First-principles data

At the BEEF-vdW level, intermetallic WRu8 [I4/mmm] shows an atomic volume of 14.2 Å³/atom.

At the r²SCAN level, Mg3STe2 [Imm2] shows a formation energy of -1.23 eV atom⁻¹.

At the AM05 level, Co2Cr4CAs [P-3m1] shows a D(E) averaged from about 0.2 eV below to about 0.2 eV above EF of 1.066 states/eV per atom.

According to PET-OMAD-S+D3(BJ) (machine-learned potential), ZrS2Br2 [C2/m] has a minimum optical phonon frequency ω_min at the Γ point (imaginary modes negative) of 64.00 cm-1.

According to rVV10, C4H10Se [P2_1] (pressure: 4 GPa) (remark: without LO-TO splitting) has a highest optical phonon frequency at Γ of 3094 cm-1.

At the GLLB-SC level, α-Al4SiC4 shows a calculated minimum direct band gap of 3.025 eV. Experiment gives it a smallest direct gap of 3.2 eV (hexagonal wurtzite-type Al4SiC4, phase modulated spectroscopic ellipsometry).

According to PET-MAD-S 1.6 (machine-learned potential), tantalum vanadium carbide (TaV2C2) [R-3m] (+1.6% biaxial strain parallel to (11-20)) has an energy difference ΔE with respect to the unstrained lattice of 9.296 meV/atom and an average in-plane stress (tensile positive) of 8.137 GPa.

According to PBEsol, ZrTi6C2N5 [Cm] (-3% uniaxial strain along [010]) has a D(E) averaged from about 0.4 eV below to about 0.4 eV above EF of 0.329 states/eV per atom, an energy difference ΔE with respect to the unstrained lattice of 18.03 meV/atom and an applied uniaxial stress (σ > 0 for tension) of -20.56 GPa.

According to PBEsol, intermetallic CaYLi2Sn2 [P-3m1] has a D(E) averaged from about 0.2 eV below to about 0.2 eV above EF of 0.446 states/eV per atom.

According to HSE06, intermetallic CsRb3Cu2Sn2 [Pm] (+0.5% biaxial strain parallel to (010)) has a calculated Eg of 0.00 eV.

At the LDA level, barium strontium oxide (Ba2SrO3) [Immm] (ordered Imm2 structure) shows an energy relative to the ordered Immm structure of -0.002 meV/atom.

According to r²SCAN, Mg2Cd5S5Se2 [Cm] has a harmonic average of the effective mass of holes over crystal directions of 0.485 m_0 and a median of the optical transition energies of 6.216 eV.

According to PBEsol, intermetallic Sr4ZnCd [P4/nmm] has a formation energy of -0.16 eV atom⁻¹.

According to r2SCAN+D3(BJ), C9H10As2 [P2_1] (remark: doubtful) has a harmonic average of the effective mass of holes over crystal directions of 3.797 m_0.

According to rev-vdW-DF2, N2O [Pnma] has an atomic volume of 15.3 Å³/atom.

At the rVV10 level, SnS2 [P42/nmc] shows a bulk modulus B0 of 31 GPa. Measurements on SnS2 (P-3m1) find a bulk modulus of 27.9 GPa.

According to r²SCAN, intermetallic Pd2CuSn [P4/mmm] (pressure: 4 GPa) has a calculated Eg of 0.00 eV.

According to PBEsol, intermetallic Mg3CdHf4Au6 [Pm] has an atomic volume of 19.7 Å³/atom.

According to r²SCAN, Mo2TaHfZr4C8 [C2/m] (+2% biaxial strain parallel to (001)) has a d_max from Zr to its first coordination shell of 2.358 angstrom and an out-of-plane strain normal to (001) of -1.177 %.

According to r²SCAN, RhCuF6 [Cm] has a net magnetization of 0.25 μ_B/atom.

According to PBEsol, TaRu6Al5 [Cmmm] has a bulk modulus B0 of 232 GPa.

At the PET-OMAD-S (machine-learned potential) level, yttrium scandium thallium selenide (YScTl2Se4) [P2/m] shows a bulk modulus B0 of 45 GPa.

According to LDA, Au2CdZn [P4/mmm] has a D(E) averaged from about 0.2 eV below to about 0.2 eV above EF of 0.248 states/eV per atom and an average vF of 11.59 10⁵ m/s.

According to r²SCAN, intermetallic Ta2Pt2AlIn [P-4m2] has a bulk modulus B0 of 182 GPa.

At the mBEEF level, intermetallic Cu3Sn [I4/mmm] shows a D(E) averaged from about 0.2 eV below to about 0.2 eV above EF of 0.229 states/eV per atom and an average vF of 10.40 10⁵ m/s.

At the r²SCAN level, Sc2CoAgAl4 [Amm2] shows an atomic volume of 16.9 Å³/atom.

At the PBEsol level, potassium calcium titanium selenide (K2CaTiSe4) [P1] shows an atomic volume of 26.3 Å³/atom.

At the MACE-MPA-0 (machine-learned potential) level, indium yttrium selenide (InYSe2) [C2/c] shows an atomic volume of 26.5 Å³/atom.

According to r²SCAN, Sn2GeTe3 [C2/c] has a mass density of 6.298 g cm⁻³, a mean nearest-neighbour distance of 3.060 angstrom, a cell parameter a of 7.669 angstrom, a lattice parameter b of 13.23 angstrom, a lattice constant c of 7.632 angstrom and a lattice parameter β (conventional cell) of 109.4 °.

At the PET-OMat-S (machine-learned potential) level, NiTa8C4S8 [R-3m] (+0.5% biaxial strain parallel to (0001)) shows an energy difference ΔE with respect to the unstrained lattice of 0.716 meV/atom and an average in-plane stress (tensile positive) of 1.486 GPa.

At the PBEsol level, Pb5Mg2S5Se2 [R3m] shows an atomic volume of 24.1 Å³/atom.

At the GW (G₀W₀@PBEsol) level, C8H2Cl4O4 [C2/m] (at 4.5 GPa) shows a calculated minimum direct band gap of 5.165 eV.